DFT results

1. K2TlAgF6 (R3): r2SCAN V/N 18 Å³ per atom
2. ditin trisulfide (R-3, #148): r²SCAN+rVV10 heat of formation -0.4 eV atom⁻¹; vs experiment: Sn2S3 (Pnma): formation enthalpy -254.5 kJ/mol (powder, 298 K, Knudsen effusion mass loss)
3. strontium zinc arsenide (SrZn<sub>2</sub>As<sub>2</sub>) (P-3m1, #164): HSE06 computed direct band gap 1.19 eV
4. lanthanum osmium germanide (LaOs<sub>2</sub>Ge<sub>7</sub>) (Cmmm, #65): r2SCAN heat of formation -0.1 eV atom⁻¹
5. KIBr2 (P4/mmm): r²SCAN+rVV10 with independent particles and HSE06's gap high-frequency dielectric constant ε<sub>∞</sub> in the independent-particle approximation 4.49, spread in the absorption edge across light polarizations 2.18 eV, photovoltaic efficiency limit for an absorber thickness of 500 nm 4.7 %, absorption coefficient at 589 nm 0.08 per μm
6. RbAt (Fm-3m): HSE06 computed direct band gap 3.95 eV
7. zinc platinocyanide (I4/mmm, #139): r2SCAN crystal density 3.36 g/cm3, cohesive energy per atom 5.50 eV atom⁻¹
8. ordered Cs<sub>0.5</sub>Li<sub>0.5</sub>H (P4/mmm, #123): r2SCAN V/N 20 Å³ per atom
9. ZnBa<sub>2</sub>O<sub>2</sub>Te (P4/mmm, #123): r2SCAN crystal density 6.22 g/cm3, energy above the lowest-energy combination of other phases 84 meV/atom, cohesive energy per atom 4.38 eV atom⁻¹
10. cobalt aluminum oxide (CoAlO<sub>3</sub>) (R-3, #148): HSE06 computed energy gap 4.5 eV
11. Th-Pt-Cd compound Th<sub>3</sub>PtCd<sub>5</sub> (P-62m, #189): PBEsol total magnetic moment per atom 0.0 μB per atom
12. Ba2SrTaO5(OH) (P1): HSE06 computed energy gap 5.6 eV